At the r²SCAN level, Cl substituting for Se in a sheet of Ti4S4TeSe3 (1 in 9) shows a substitution energy of -0.87 eV.
At the r²SCAN level, a (0001)-oriented surface of rhombohedral Ni3S2 (4.7 Å thick film) (remark: doubtful: it includes the strain energy of another functional's geometry) shows a surface formation energy of 1.42 J m⁻².
At the r²SCAN level, a V_Hf× center (6-fold site) in ordered Zr1.5Hf1.5N4 (#44) (28-atom host supercell, chemical potentials taken from the elemental phases) (remark: doubtful) shows a formation energy of 12.01 eV.
According to MACE-MPA-0 (machine-learned potential), a (11-20)-oriented surface of MgTiNi2Bi2 (#160) (4.3 Å thick film) has a surface formation energy of 0.77 J m⁻².
According to GGA-PBEsol, ordered ZnTe0.25Se0.25S0.5 (#111) has a bulk modulus B of 66 GPa.
According to r²SCAN, LiMnAs (#129) (remark: not the ground state) has a net magnetization of 1.12 μ_B/atom.
At the PET-MAD-S 1.6 (machine-learned potential) level, an In_Ge center (site 4 of 8) in Ge4Si3 (#8) (1 in every 24 substituted) shows a substitution energy of 0.76 eV.
At the GGA-PBE level, ordered Si0.75Ge2.25N4 (#1) (remark: doubtful) shows a directionally averaged hole effective mass (harmonic mean) of 1.481 m_e.
According to r²SCAN, the (11-20) surface of InGaTe2 (R-3m) (6.4 Å film) has an electron work function of 4.51 eV.
At the GGA-PBE level, a neutral C vacancy (site 1 of 3) in LiBC5 (Amm2) (28-atom cell, from the pure elements) shows a formation energy of 6.69 eV.
According to LDA+SOC, a (11-20)-oriented surface of ordered GaP0.5As0.5 (#156) (5.9 Å thick film) has a theoretical bandgap energy of 0.82 eV. When bulk GaP0.5As0.5 (alloy, F-43m) is measured, the band gap is 2.0 eV (300 K).
According to PET-OMat-S+D3(BJ) (machine-learned potential), a sheet of SnPtS4 (C2/m) (1 layer) has a cleaving energy of 0.35 J m⁻².
At the PBE+D3(BJ) level, PdAs2 (#139) shows a density of states N(E) averaged over approximately EF ± 0.2 eV of 0.411 states/eV per atom and a mean Fermi speed of 7.914 10⁵ m/s.
According to HSEsol, galena (PbS) has a theoretical bandgap energy of 0.65 eV. In experiments on PbS (Fm-3m), the band gap is 0.41 eV (bulk).
According to PBE0@PBE, a (100)-oriented surface of ordered LiBiSe1.5S0.5 (#44) (8.4 Å thick film) has an ionization potential of 5.49 eV.
At the r²SCAN level, a (10-11)-oriented surface of hexagonal diamond Sn (#194) (hydrogen-terminated film, 8.8 Å thick) (remark: doubtful: it includes the strain energy of another functional's geometry) shows a surface energy γ relative to the bulk crystal and gas-phase H2 of 0.508 J m⁻².
At the GGA-PBE level, a B_As× center in w-BAs (36-atom supercell) shows a theoretical largest gap near EF of 0.968 eV and a theoretical HOMO-LUMO energy gap ΔEHL of 0.000 eV. In experiments on undoped BAs (cubic (zinc blende), F-43m), the band gap is 1.82 eV (single crystal, 300 K, UV-visible absorption).
According to SevenNet-l3i5 (machine-learned potential), a (11-20)-oriented surface of ordered In0.8Ga0.2As (#160) (6.4 Å thick film) has a surface formation energy of 0.44 J m⁻².
At the HSE06@PBE level, a (001)-oriented surface of GeSi2 (#15) (hydrogen-terminated film, 9.7 Å thick) shows a theoretical bandgap energy of 1.40 eV.
At the r²SCAN level, a V_N× center (site 1 of 2) in Al5N2P2As (#160) (30-atom supercell) shows a density of states N(E) averaged over approximately EF ± 0.4 eV of 0.121 states/eV per atom.
At the PBE+D3(BJ) level, a sheet of monoclinic InSe (#12) (2-layer) shows a mean nearest-neighbour (NN) spacing of 2.681 Å, a height difference Δz between the highest and lowest atoms of 7.922 Å and an average interlayer distance d of 4.619 Å.
At the GGA-PBE level, a (110)-oriented surface of Cd2V2O7 (#12) (16.6 Å thick film) shows a theoretical bandgap energy of 2.53 eV.
At the HSE06@PBE level, a (11-20)-oriented surface of ordered ZnS0.5Se0.5 (#156) (9.9 Å thick film) shows an ionization potential of 6.61 eV.
At the GGA-PBEsol level, a (010) film of TaMo (~9 Å thick ({110} of the parent cubic lattice), outermost Ta replaced by Ti) shows a density of states N(E) averaged over approximately EF ± 0.2 eV of 1.198 states/eV per atom.
According to GGA-PBEsol, Sn3GeSi2N8 (Pm) has a cell parameter a of 8.126 Å, a length of lattice vector b of 3.173 Å and a lattice parameter c of 8.274 Å.
According to PBE+D3(BJ), a sheet of ordered MoS1.5Se0.5 (#11) (1-layer) (remark: doubtful) has an ionization potential of 5.52 eV.
At the PBE+D3(BJ) level, a sheet of Bi2Sb4Se2Te7 (#12) (1-layer) shows an electron affinity of 4.36 eV.
According to GGA-PBE, NaLiTaNbO6 (C2) has a cell volume per atom of 13.3 Å³/atom.
According to GGA-PBE, CuInO2 (#156) has a cell volume per atom of 14.6 Å³/atom. As measured, CuInO2 (R-3m) has a volume of 13.60 Å³/atom (diffraction).
According to PET-OMAD-S+D3(BJ) (machine-learned potential), an Au_Zn center in ordered Cd0.75Zn0.25Se (#215) (1 in every 4 substituted) has a substitution energy of 2.13 eV.
At the GGA-PBE level, the (100) surface of TiSi (Cmmm) (7.2 Å film) shows an electron work function of 3.93 eV.
According to GGA-PBEsol, a (11-20)-oriented surface of ordered In0.2Al0.8P (#160) (3.9 Å thick film) has an electron affinity of 3.82 eV.